Calculated properties

* MoNb₂N₃ [Cm, monoclinic]: r²SCAN electrical resistivity at 300 K 34 μΩ-cm
* Sc₂AsTe [R3m, rhombohedral]: GGA-PBEsol electrical resistivity at 300 K 32 μΩ-cm
* YMg₃ [P6₃/mmc, hexagonal], on the lattice of YAl3: GGA-PBEsol electrical resistivity at 300 K 40 μΩ-cm
* CaPtSiN [P4/nmm, tetragonal]: GGA-PBEsol electrical resistivity at 300 K 33 μΩ-cm
* NbMo₃ [P4₂/mmc, tetragonal]: GGA-PBEsol electrical resistivity at 300 K 34 μΩ-cm
* Ti2NP [P63/mmc]: r²SCAN electrical resistivity at 300 K 21 μΩ-cm
* PdSnTe [F4̄3m, cubic]: GGA-PBEsol (remark: doubtful) electrical resistivity at 300 K 54 μΩ-cm
* CaYRu₂Si₂ [P4mm, tetragonal]: r²SCAN electrical resistivity at 300 K 43 μΩ-cm
* Hf₂ZrVN₂ [Pm, monoclinic]: r²SCAN electrical resistivity at 300 K 45 μΩ-cm
* AuCu [I4₁/amd, tetragonal]: r²SCAN electrical resistivity at 300 K 3 μΩ-cm [observed: AuCu (Fm-3m): resistivity 14 μΩ cm (atomically disordered)]
* CaIrCoSi2 [I-4m2]: GGA-PBEsol electrical resistivity at 300 K 12 μΩ-cm
* VWGe₂Si₂ [C2/m, monoclinic], on the lattice of TaWGe2Si2: GGA-PBEsol electrical resistivity at 300 K 20 μΩ-cm
* NiZnGa [P42/mmc]: r²SCAN electrical resistivity at 300 K 7 μΩ-cm
* Y₃CuAl₃Ge₂ [P6̄2m, hexagonal]: r²SCAN electrical resistivity at 300 K 39 μΩ-cm
* WRh [Pmma, orthorhombic]: r²SCAN electrical resistivity at 300 K 13 μΩ-cm
* SrCuNiP₂ [I4̄m2, tetragonal]: r²SCAN electrical resistivity at 300 K 22 μΩ-cm
* CaPtP [I4₁md, tetragonal]: r²SCAN electrical resistivity at 300 K 30 μΩ-cm
* AuPd [P3m1, trigonal]: r²SCAN electrical resistivity at 300 K 9 μΩ-cm [observed: AuPd (alloy, Fm-3m): resistivity 23.53 μΩ cm (293 K, recommended value from a critical evaluation of measurements)]
* ZrVAl₂ [I4/mmm, tetragonal], on the lattice of TiVAl2: r²SCAN electrical resistivity at 300 K 17 μΩ-cm
* RhAg [P3̄m1, trigonal]: GGA-PBEsol electrical resistivity at 300 K 11 μΩ-cm
* TiNbV2N4 [P3m1]: r²SCAN electrical resistivity at 300 K 41 μΩ-cm
* Zr2MoRh [Fm-3m]: GGA-PBEsol electrical resistivity at 300 K 16 μΩ-cm
* WMoRuNi [Pmmm, orthorhombic]: GGA-PBEsol electrical resistivity at 300 K 13 μΩ-cm
* IrAu₃ [Pm3̄m, cubic]: GGA-PBEsol electrical resistivity at 300 K 14 μΩ-cm
* Y₄GaPS₂ [P2/m, monoclinic]: r²SCAN electrical resistivity at 300 K 32 μΩ-cm
* Zr₃Pt [Pm3̄n, cubic], on the lattice of Ti3Pt: GGA-PBEsol electrical resistivity at 300 K 31 μΩ-cm
* LaMg₆Al₂ [P4/mmm, tetragonal]: GGA-PBEsol electrical resistivity at 300 K 14 μΩ-cm
* CaLuGaSi [Amm2, orthorhombic], on the lattice of CaLaGaSi: GGA-PBEsol electrical resistivity at 300 K 64 μΩ-cm
* InAuNiSn [P3m1, trigonal], +0.75% biaxial strain in the (11-20) plane: GGA-PBEsol electrical resistivity at 300 K 9 μΩ-cm
* Ti₂TaMo₃ [P4mm, tetragonal]: GGA-PBEsol (remark: doubtful) electrical resistivity at 300 K 24 μΩ-cm
* TaVSi₂As₂ [P4mm, tetragonal]: GGA-PBEsol (remark: doubtful) electrical resistivity at 300 K 48 μΩ-cm
* ZrAuIn [P6₃/mmc, hexagonal]: r²SCAN electrical resistivity at 300 K 37 μΩ-cm